Simulation summary

Mg(HSO4)2 (P21/c)
functional: DD-r2SCANH
calculated band gap: 11.1 eV

scandium platinum germanide ScPt$_{2}$Ge (Pnma)
functional: r²SCAN
theoretical density: 12.53 g/cc
decomposition energy ΔE$_{d}$ (compound minus competing phases): 34 meV atom⁻¹
cohesive energy (E$_{coh}$): 5.83 eV/atom
density of states at the Fermi level: 0.33 per eV per atom

SiAsH (R-3)
functional: DD-r2SCANH with spin-orbit coupling
excess of the smallest direct bandgap over the fundamental bandgap at the DD-r2SCANH level: 0.35 eV

LiScO2 (I41/amd)
functional: AFQMC on the volume (against r2SCAN)
ΔV/V (AFQMC − DFT): -0.1 %

MnSn2Te3 (P4/nmm)
functional: r2SCAN+rVV10
ΔE$_{f}$: -0.4 eV/atom

sodium platinum selenide Na$_{2}$PtSe$_{2}$ (Cmc2$_{1}$)
functional: rev-vdW-DF2
ΔE$_{f}$: -0.8 eV/atom

LiGa$_{2}$BrCl$_{6}$ (Cc)
functional: r2SCAN+rVV10
shear elastic modulus: 2.9 GPa
Young's modulus: 7.7 GPa

manganese oxide MnO (Pbca), transition: Néel
functional: PBE+U linear response
linear-response Curie–Weiss temperature Θ$_{CW}$: -927 K
spin-wave bandwidth (linear response): 67 meV
magnon velocity from linear response: 19.0 km s⁻¹
experiment: MnO (Fm-3m): Curie-Weiss temperature = -548 K

TaI$_{3}$Br$_{2}$ (P6$_{3}$/mmc)
functional: optB86b-vdW
E$_{latt}$: 105.0 kJ mol⁻¹

Bi2S3 (R-3m)
functional: HSE06+D3
atomic volume: 25 Å³ per atom
experiment: Bi2S3 (Pnma): volume = 24.91 Å³/atom (diffraction)

LiYSiSe$_{4}$ (P2$_{1}$)
functional: a learned potential, on a structure that the potential relaxed and DFT didn't
volume of the MLFF-optimized structure without DFT optimization: 24.17 Å³ per atom
energy of formation ΔE$_{f}$ from a machine-learned interatomic potential at the geometry optimized with that potential rather than DFT: -1.333 eV/atom
ΔE$_{MLIP}$ vs. competing phases (MLIP-relaxed, not DFT-relaxed): 26 meV atom⁻¹

Dy$_{2}$O$_{2}$S (P$\bar{3}$m1)
functional: r2SCAN+rVV10
shear elastic modulus: 75 GPa
Young's modulus: 189 GPa

SrCaAg intermetallic (Cmcm)
functional: r²SCAN
atomic volume: 36 Å³ per atom

Li$_{4}$Ca(BO$_{3}$)$_{2}$ (Pnnm)
functional: r²SCAN
calculated band gap: 5.5 eV

lithium thallium ruthenium oxide Li$_{4}$TlRuO$_{6}$ (C2)
functional: r²SCAN
atomic volume: 10 Å³ per atom

thallium bismuth telluride TlBiTe$_{2}$ (P6$_{3}$/mmc)
functional: HSE06 with spin-orbit coupling
calculated band gap: 0.0 eV

calcium indium sulfide CaIn$_{2}$S$_{4}$ (R$\bar{3}$m)
functional: r2SCAN+rVV10
ΔE$_{f}$: -1.2 eV/atom

Ho(OH)$_{3}$ (R3)
functional: r2SCAN+rVV10
ΔE$_{f}$: -2.0 eV/atom

Na$_{2}$CoP$_{2}$O$_{7}$ (C2/c), element: Na
functional: r²SCAN
calculated E$_{g}$ (Na fully extracted): 0.00 eV

manganese chromium oxide MnCr$_{2}$O$_{8}$ (P$\bar{3}$)
functional: PBEsol+DMFT at 600 K, paramagnetic
largest equal-time local moment along one axis in DMFT: 3.07 μB
largest dynamically screened local magnetic moment along a single axis in the paramagnetic phase (DMFT): 2.8 μB
DMFT band gap in the paramagnetic phase: 1.8 eV

hafnium tantalum silicide HfTa$_{4}$Si (P3m1)
functional: r²SCAN
atomic volume: 18 Å³ per atom

potassium copper manganese oxide KCuMn$_{2}$O$_{6}$ (C2/m), gap: HSE06, wavelength: 589, thickness: 500
functional: r2SCAN+U with independent particles and HSE06's gap, where absorption reaches 1 per μm
remark: by direct transitions alone, 0.15 eV above the indirect gap
photon energy at which the absorption coefficient reaches 1 μm⁻¹: 3.04 eV

Mn$_{2}$Au intermetallic (P6$_{2}$22)
functional: GGA-PBE
maximum local magnetic moment: 3.52 μB
saturation magnetic polarisation J$_{s}$: 0.00 T
magnitude of the spin polarisation of the Fermi-level density of states: 0.0 %
energy change from FM to the most stable non-FM ordering: -315 meV per magnetic atom
experiment: Mn2Au (tetragonal I4/mmm): ordered moment = 4 μB (for Mn, neutron powder diffraction)

FeCrO$_{2}$(OH)$_{2}$ (P2$_{1}$)
functional: r2SCAN+U
theoretical density: 4.45 g/cc
decomposition energy ΔE$_{d}$ (compound minus competing phases): 5 meV atom⁻¹